DFT results

At the PBE level, CrMn3Ge4 (R3) (uniaxially strained by -2.4% along [0001]) shows a theoretical band gap Eg of 0.0 eV.
According to HSE06, a sheet of TiMo3S6Se2 (+3% biaxial strain in its plane) (remark: doubtful: the step to a band edge, which was taken from another method's bands, may not hold here) has an ionization potential (IP) of 6.3 eV.
At the PET-OMat-S (machine-learned potential) level, HgAg6Cl8 (Fm-3m) shows a formation energy from the elements of -0.6 eV atom⁻¹.
At the PBEsol level, half-Heusler TiPtGe (F-43m) (uniaxially strained by +0.8% along [001]) (remark: without LO-TO splitting) shows a maximum zone-center phonon frequency (no LO-TO splitting) of 249 1/cm.
At the PBE level, a sheet of BiSbSeTe2 shows an ionization potential (IP) of 5.3 eV.
According to PBE, SiSbAsO7 (P63) (at p = 20 GPa) has an electron band mass of 0.44 m₀.
At the r²SCAN level, Sr3HfTi2O9 (P4/mmm) (-1% biaxial strain parallel to (100)) shows an elastic strain energy of 3.505 meV/atom and a mean in-plane normal stress in the tension-positive convention of -4.277 GPa.
At the HSE06 level, HfSnO4 (Cmmm) shows a theoretical direct gap Eg,dir of 3.839 eV.
At the vdW-DF-C09 level, PbSi2CGe2 (P3m1) shows a mean density of states in a window of roughly ±0.2 eV centred on EF of 0.256 states/eV per atom.
At the r²SCAN level, Ba2SnTiO6 (P4/mmm) (at p = 2 GPa) shows a lattice constant a of 4.058 angstrom, a c lattice constant of 8.084 angstrom, a theoretical density of 6.700 g cm⁻³, a mean NN distance of 2.164 angstrom, a shortest Sn–neighbor distance in the first coordination shell of 2.029 angstrom and a first-shell Sn bond distance (max.) of 2.092 angstrom.
According to PET-OMat-S+D3(BJ) (machine-learned potential), hexagonal La2O3 (P-3m1) (+1.5% biaxial strain in the (0001) plane) has an elastic strain energy of 4.789 meV/atom and a mean in-plane normal stress in the tension-positive convention of 3.088 GPa.
According to PBEsol0, MgHgSe2 (P-4m2) has a theoretical direct gap Eg,dir of 2.104 eV.
At the optB88-vdW level, PtPdTeSe3 (Pc) (+3% biaxial strain parallel to (001)) (remark: doubtful: it relaxed to a cell whose proportions differ from the given one's by over 8%) shows a theoretical band gap Eg of 0.2 eV.
According to PBE, B2 RuTi has a volume per atom of 15 A^3/atom. In experiments on RuTi (Pm-3m), the volume is 14.47 Å³/atom (diffraction).
At the AM05 level, BaCaRu2O6 (Amm2) (remark: doubtful: it includes the strain energy of another functional's geometry) shows a formation energy from the elements of -1.8 eV atom⁻¹.
According to PBEsol, Mg6WSeO12 (R-3) (remark: doubtful) has a harmonic mean of the directional hole effective masses of 5.283 m₀.
At the rev-vdW-DF2 level, Cu7GeO8 (Cm) shows an average distance from the Cu site to the atoms in its nearest-neighbour shell of 2.069 angstrom.
At the PBE level, Fe5NiO8 (R-3m) (-0.75% biaxial strain in the (10-10) plane) (remark: not the ground state; doubtful) shows a volume per atom of 10 A^3/atom.
According to GFN1-xTB (tight binding), GeSi2N4 (Cc) (-2.4% uniaxial deformation along [010], cell otherwise fixed) has an elastic strain energy of 6.327 meV/atom and a longitudinal stress in uniaxial tension (+) or compression (−) of -7.880 GPa.
According to PBEsol, rocksalt stannous selenide has a lattice constant a of 5.942 angstrom, a theoretical density of 6.259 g cm⁻³ and a mean NN distance of 2.971 angstrom. Measurements on SnSe (Fm-3m) find a = 5.99 Å (NaCl type, 298 K). Measurements on SnSe (orthorhombic, Pnma) find a density of 6.19 g/cm³.
According to LDA, InCuSc2O4 (P-6m2) (remark: without LO-TO splitting) has a maximum zone-center phonon frequency (no LO-TO splitting) of 740 1/cm.
According to PBE, TiTa5Al2C4 (P3m1) has a theoretical band gap Eg of 0.0 eV.
According to PBEsol, wurtzite AlN (P63mc) (-0.5% biaxial strain in the (0001) plane) has an elastic strain energy of 0.793 meV/atom and a mean in-plane normal stress in the tension-positive convention of -2.322 GPa.
According to MACE-MPA-0 (machine-learned potential), MnTe (I-4m2) (at 1.5 GPa) (remark: doubtful) has a volume per atom of 32 A^3/atom. Measurements on MnTe (P63/mmc) at ambient pressure find a volume of 24.89 Å³/atom (diffraction).
At the r²SCAN level, In3Al5N8 (Pm) (on the lattice of Ga3Al5N8) shows a theoretical direct gap Eg,dir of 2.648 eV.
At the MACE-MPA-0 (machine-learned potential) level, Ge7S2Se5 (R-3m) shows a softest optical mode frequency at q = 0 (negative if unstable) of -59.99 1/cm.
According to PBE+D3(BJ), 1T-TiSe2 (P-3m1) (-1% biaxial strain in the (0001) plane) has a mean density of states in a window of roughly ±0.2 eV centred on EF of 0.320 states/eV per atom, a mean magnitude of the group velocity on the Fermi surface of 4.398 10⁵ m/s, an elastic strain energy of 1.974 meV/atom and a mean in-plane normal stress in the tension-positive convention of -1.368 GPa.
At the r²SCAN level, YCl3 (yttrium trichloride) (P63/m) shows a theoretical band gap Eg of 4.5 eV.
At the PET-OMat-S (machine-learned potential) level, TiMoN2 (Cc) shows a volume per atom of 10 A^3/atom.
According to LDA, Zn2AsBr (R3m) (+2.25% uniaxial strain along [11-20]) has an average transverse strain of -0.774 %.
According to PET-OMat-S (machine-learned potential), Ta3Nb2VN6 (Pm) has a bulk elastic modulus of 329 GPa.
According to GFN1-xTB (tight binding), InGa2BP4 (P3m1) (ordered, space group P3m1, 30% unlike pairs) has a configurational energy relative to the ordered P3m1 structure containing 20% unlike pairs of -17.85 meV/atom.